Computed values

According to DFT (PBEsol), orthorhombic BaScAgS2Se (space group #63) (remark: doubtful) has an average high-frequency dielectric constant of 8.036 and a directionally averaged long-wavelength refractive index of 2.835. According to MACE-MPA-0+D3(BJ) (machine-learned potential), trigonal InGa2TeSe2 (space group #156) (biaxial ε∥ = +3.6%, (0001) plane) has a V/N of 29.4 Å³ per atom. According to DFT (PBEsol), B20 NiSi (space group P213) (-2.4% uniaxial strain along [001]) has a lowest zone-center optical phonon frequency (negative if imaginary) of 89.42 1/cm. According to mBEEF, β-indium monoselenide (space group #194) has a computed direct band gap of 1.015 eV. Experimentally, it has a band gap of 1.28 eV. At the DFT (LDA) level, orthorhombic Mn2PtB2 (space group #65) shows a net magnetization of 1.00 μB/atom. According to DFT (r2SCAN), YAlO3 (space group Imma) (remark: doubtful) has a mh* (harmonic average over directions) of 1.023 m0. According to hybrid DFT (HSE06), cubic NiPt3Al8 (space group #221) has a K0 of 134 GPa. According to hybrid DFT (HSE06), tetragonal Sn3Ge2C (space group #119) (-1% [001] uniaxial strain) has a lowest zone-center optical phonon frequency (negative if imaginary) of 52.02 1/cm. According to MACE-MPA-0+D3(BJ) (machine-learned potential), TiSi2C3 (space group I-4m2) has a lowest zone-center optical phonon frequency (negative if imaginary) of 164.6 1/cm. According to hybrid DFT (HSE06), rhombohedral BaCaAuGa (space group #160) has a computed band gap Eg of 0.00 eV. At the PET-OMat-S (machine-learned potential) level, Ir (space group R-3m) (remark: without LO-TO splitting) shows a highest optical phonon frequency at Γ of 174 1/cm. At the DFT (PBEsol) level, orthorhombic CaCdF4 (space group #59) (2:2 superlattice) shows a static dielectric constant κ of 8.5.